Simulation summary

When Rh3Zn2Sb (P-3m1) (ε_[11-20] = -2.4%, uniaxial) is calculated with r2SCAN, the theoretical E_gap is 0.00 eV.

When TaPd2Ni (I4/mmm) is calculated with HISS, the theoretical E_gap is 0.00 eV.

When C8H7SbTe2 (P2_1) is calculated with r²SCAN+SOC, the theoretical E_gap is 0.71 eV.

We ran GW (G0W0@r²SCAN) on C2N4O4Se3 (C2/c) (on the lattice of C2N4O4S3) and found that its theoretical E_gap is 2.57 eV.

We ran HSEsol on HfZr2Pt4Sb4 (I-42m) and found that its theoretical E_gap is 1.30 eV.

We ran LDA on Pt7Cu (Fm-3m) (+2% uniaxial strain along [111]) and found that its theoretical E_gap is 0.00 eV.

We ran HSE06 on IrGa (P63/mmc) and found that its theoretical E_gap is 0.00 eV.

When Pb3Zn4Se7 (Cm) is calculated with WC, the theoretical E_gap is 1.09 eV.

We ran HSE06 on Mg2SnCdS4 (C2/m) and found that its theoretical E_gap is 1.33 eV.

We ran SCAN on Sn3Ge3Se2Te4 (Cm) and found that its theoretical E_gap is 0.33 eV.

We ran HSE06+D3(BJ) on Lu2Se3 (R-3m) and found that its theoretical E_gap is 2.46 eV.

We ran DD-RSH-CAM on C16H16N2Se4 (P-1) and found that its theoretical E_gap is 3.21 eV.

We ran r2SCAN on a sheet of GeBiGaTe4 (remark: doubtful: the gap is so narrow that the bands may be crossed or inverted) and found that its theoretical E_gap is 0.09 eV.

We ran HSE06 on Ni8Al (I4/mmm) and found that its theoretical E_gap is 0.00 eV.

We ran HSE06+D3 on La2GeBr2 (P-3m1) (shear strain of +1.12% between the [1-100] and [11-20] directions) and found that its theoretical E_gap is 0.70 eV.

We ran DD-r²SCANH on Al3N2As (Cmc2_1) (ε_biax = +2.25% in the (001) plane) and found that its theoretical E_gap is 2.81 eV.

As measured, MnSiN2 (Pna21) has a band gap of 3.5 eV (powder, diffuse reflectance). When MnSiN2 (P6_3/mmc) is calculated with HISS (remark: not the ground state; doubtful), the theoretical E_gap is 0.35 eV.

When CuNi3Au3In3 (P3m1) is calculated with r2SCAN, the theoretical E_gap is 0.00 eV.

We ran GW (G0W0@r²SCAN) on Y4Bi2Se9 (P-1) and found that its theoretical E_gap is 2.52 eV.

When V4InAlC2 (P-6m2) (at a pressure of 6 GPa) is calculated with r2SCAN, the theoretical E_gap is 0.00 eV.

In the lab, unstrained PbO (β-PbO massicot, orthorhombic, Pbcm) shows a band gap of 2.7 eV. We ran CAM-B3LYP on beta-PbO (Pbcm) (ε_[001] = +0.8%, uniaxial) and found that its theoretical E_gap is 5.88 eV.

Measurements on unstrained NbTe4 (P4/mcc) find a band gap of 0 eV (metallic, no gap). When NbTe4 (P4/mcc) (under uniaxial strain of +2.25% in the [001] direction, other dimensions fixed) is calculated with HSEsol, the theoretical E_gap is 0.00 eV.

We ran HSE12 on S2As2O9 (P2_1/c) (at a pressure of 2 GPa) and found that its theoretical E_gap is 6.45 eV.

We ran r²SCAN+D3(BJ) on Rb2SrCaAsP (Pm) (-1.5% uniaxial strain along [100]) and found that its theoretical E_gap is 1.61 eV.

We ran TASK on SbSe2 (C2/m) (starting from the C2 structure) and found that its theoretical E_gap is 1.35 eV.

We ran HSE06+D3(BJ) on Sb2Si3S9 (P63/m) (+1% biaxial strain in the (0001) plane) and found that its theoretical E_gap is 2.86 eV.

We ran LDA (VWN) on CdPbSSe (R3m) (on the lattice of MgPbSSe) and found that its theoretical E_gap is 0.36 eV.

When C12H12Br4CuN2 (P-1) (ε_biax = +0.8% in the (100) plane) is calculated with HSE06+D3(BJ) (remark: doubtful: a missing or small moment may come from starting with too little spin, or none), the theoretical E_gap is 0.00 eV.

We ran r²SCAN+D4 on C2H6N10O2 (P-1) (+2% biaxial strain parallel to (001), zero out-of-plane strain) and found that its theoretical E_gap is 3.62 eV.

We ran r2SCAN on Y3RuSn3Ge2 (P-62m) and found that its theoretical E_gap is 0.00 eV.

When unstrained Cr3Rh (A15, Pm-3n) is measured, the band gap is 0 eV (a metal, no gap). When A15 Cr3Rh (Pm-3n) (+1% biaxial strain in the (001) plane) is calculated with LDA, the theoretical E_gap is 0.00 eV.

When CuFe2CoNi (P4mm) is calculated with HISS, the theoretical E_gap is 0.00 eV.